Computed values

When cubic TaKO$_3$ ((001) biaxial strain, ε = -1%) is calculated with PBE, the volume per atom is 12.9 Å^3/atom. Experimentally, unstrained TaKO3 (Pm-3m) has a volume of 12.69 Å³/atom (298 K, diffraction).

When MnTe2 (space group Pa-3) is calculated with SevenNet-0 (machine-learned potential), the volume per atom is 26.0 Å^3/atom.

When trigonal tantalum tungsten vanadium carbide (Ta$_4$WVC$_6$) (space group No. 156) ((0001) biaxial strain, ε = -3.6%) is calculated with rev-vdW-DF2, the volume per atom is 10.1 Å^3/atom.

When NbWV2O8 (space group Cmm2) (-2.4% biaxial strain in the (100) plane) is calculated with PBEsol, the volume per atom is 10.2 Å^3/atom.

We ran rigid-ion Morse (force field) on trigonal ordered Mg$_{0.25}$Zn$_{0.75}$O (space group No. 156) (+1.5% [0001] uniaxial strain) and found that its volume per atom is 11.8 Å^3/atom.

We ran LAK on TiPtSiGe (space group Pmc21) (+1.5% biaxial strain in the (001) plane) and found that its volume per atom is 16.7 Å^3/atom.

When Sr2AuP (space group Cmcm) is calculated with PET-MAD-S 1.6 (machine-learned potential), the volume per atom is 31.0 Å^3/atom.

We ran r²SCAN on tetragonal calcium zirconium ruthenium oxide (Ca$_2$ZrRuO$_6$) (space group No. 123) and found that its volume per atom is 12.9 Å^3/atom.

We ran r²SCAN on Ag2MnN2 (space group P-3m1) and found that its volume per atom is 11.9 Å^3/atom.

We ran PET-MAD-S 1.6 (machine-learned potential) on ScGaAl2N4 (space group Cm) (-4.5% uniaxial strain along [010]) and found that its volume per atom is 11.4 Å^3/atom.

When orthorhombic Pd-Cu-Sn compound PdCuSn$_2$ (space group No. 58) is calculated with PBE, the volume per atom is 20.0 Å^3/atom.

When FeTeSe (space group Pmn21) (-1% biaxial strain in the (001) plane) is calculated with PBE, the volume per atom is 18.6 Å^3/atom.